Computed values

Calculations on Sr2SbBr (P4/mmm) with r2SCAN yield a calculated smallest direct gap of 0.306 eV. Calculations on tetragonal In2SnTe (I-42d) with M06-SX yield a calculated smallest direct gap of 0.378 eV. Calculations on rhombohedral Al3BP4 (R3m) with PBE0 yield a calculated smallest direct gap of 2.738 eV. With AM05, we obtain for tetragonal AgCdAsS4 (I-4) a calculated smallest direct gap of 1.349 eV. Calculations on trigonal AcF2I (P-3m1) (-0.8% strain applied along the [1-100] axis) with HSE06+D3(BJ) yield a calculated smallest direct gap of 5.308 eV, an energy relative to the unstrained cell of 0.418 meV/atom and a uniaxial stress, positive in tension of -0.724 GPa. Calculations on rhombohedral SrSnS2 (R-3m) (in the SrPbS2 lattice) with DD-r2SCANH yield a calculated smallest direct gap of 2.178 eV. With PBEsol, we obtain for orthorhombic ZrV2O4 (Imma) a calculated smallest direct gap of 0.401 eV. With DD-r2SCANH+SOC, we obtain for monoclinic CdSbO2F (P21/m) a calculated smallest direct gap of 4.200 eV. Calculations on Cd3Zn2Se2Te3 (Imm2) (-2% biaxial strain in the (010) plane) with HSE06 yield a calculated smallest direct gap of 1.400 eV, an energy relative to the unstrained cell of 6.003 meV/atom and a mean in-plane stress, positive in tension of -1.603 GPa. Calculations on tetragonal LiAgGa2S4 (I-42m) with LDA yield a calculated smallest direct gap of 1.468 eV. Calculations on trigonal Pb3Sn3S4Se2 (P3m1) (-1% strain applied along the [0001] axis) with HSE06 yield a calculated smallest direct gap of 0.336 eV. With PBE0+SOC, we obtain for tetragonal Ca3BeN2O (P4/mmm) a calculated smallest direct gap of 3.049 eV. With HSE06+D3, we obtain for triclinic SICl (P1) (in the SeICl lattice) a calculated smallest direct gap of 2.630 eV. Calculations on orthorhombic BaPb3S4 (Cmmm) (uniaxial strain ∥ [010]: +1.6%, transverse dimensions constant) with EV93 yield a calculated smallest direct gap of 1.440 eV. With GW (G₀W₀@r2SCAN), we obtain for orthorhombic GaAl4N5 (Immm) a calculated smallest direct gap of 5.199 eV. With r2SCAN0, we obtain for Ga7P2AsSb4 (R3m) a calculated smallest direct gap of 0.773 eV. Experiment gives Cu2ZnSn(S0.25Se0.75)4 (alloy, kesterite, I-4) an optical gap of 1.1 eV (film, solar cell absorber, S/(S+Se) ratio by EDS, external quantum efficiency). Calculations on Cu2ZnSnSe3S (Cm) (on the lattice of Cu2CdSnSe3S) with HSE03 yield a calculated smallest direct gap of 0.501 eV. With r2SCANh, we obtain for thortveitite-type In2Si2O7 (uniaxial strain ∥ [010]: -2.4%, transverse dimensions constant) a calculated smallest direct gap of 4.793 eV. Calculations on cubic KNaSrSn (F-43m) (in the KNaCaSn lattice) with r2SCAN+D3(BJ) yield a calculated smallest direct gap of 1.393 eV. With HISS+SOC, we obtain for tetragonal BeAg2PbSe4 (I-4) a calculated smallest direct gap of 1.097 eV and a hole mass (harmonic mean over directions) of 0.293 m_e. With LDA, we obtain for monoclinic Zn2Ge2P3Sb (C2) a calculated smallest direct gap of 0.655 eV. Calculations on GaAl3N2P2 (Pm) (+3% uniaxial strain along [001]) with evGW@r2SCAN yield a calculated smallest direct gap of 2.118 eV. With PBE0, we obtain for cubic Cs2NaRhF6 (Fm-3m) a calculated smallest direct gap of 5.003 eV. Experiment gives unstrained I (Cmce) a band gap of 1.3 eV. Calculations on monoclinic I (P2/c) (-1% (001) biaxial strain) with rVV10 yield a calculated smallest direct gap of 0.852 eV.